Benchmark for Ba4OBr6 (P63mc)

Lattice constant a
- calculated, DFT-HSE06: 10.39 Å
- calculated, DFT-PBE: 10.51 Å
- expt.: 10.301 Å (single crystal, 173 K, single-crystal X-ray diffraction)

Lattice constant c
- calculated, DFT-HSE06: 8.01 Å
- calculated, DFT-PBE: 8.077 Å
- expt.: 7.859 Å (single crystal, 173 K, single-crystal X-ray diffraction)